DFT results

- monoclinic LiNa3Cs2AsP (Pm): r2SCAN+D3(BJ) volume 30.3 Å^3/atom
- monoclinic SnCuAg (Cc): PBEsol volume 17.2 Å^3/atom
- NaLaSe2 (R-3m): PET-MAD-S 1.6 (machine-learned potential) volume 28.2 Å^3/atom
- orthorhombic Cr2MnMo6W3 (Imm2): PBEsol volume 14.4 Å^3/atom
- orthorhombic HgF2 (Pnma), +1% uniaxial strain parallel to [100]: r²SCAN volume 13.0 Å^3/atom; vs experiment: unstrained HgF2 (Fm-3m): volume 14.17 Å³/atom (diffraction)
- beta-Ge3N4, -3% biaxial strain parallel to (10-10): PBEsol volume 11.9 Å^3/atom
- rhombohedral HgNa3F6 (R3), P = 12 GPa: PET-MAD-S 1.6 (machine-learned potential) volume 11.6 Å^3/atom
- BaP3 (P21/c): HSE06 volume 25.2 Å^3/atom